- rhombohedral Rb2InBiCl6 (R3, rhombohedral): PBEsol average volume per atom 34.3 A^3/atom
- tetragonal BaMoO4 (I4_1/amd, tetragonal): r2SCAN+rVV10 average volume per atom 18.8 A^3/atom [measured: BaMoO4 (I41/a): volume 16.67 Å³/atom (298 K, diffraction)]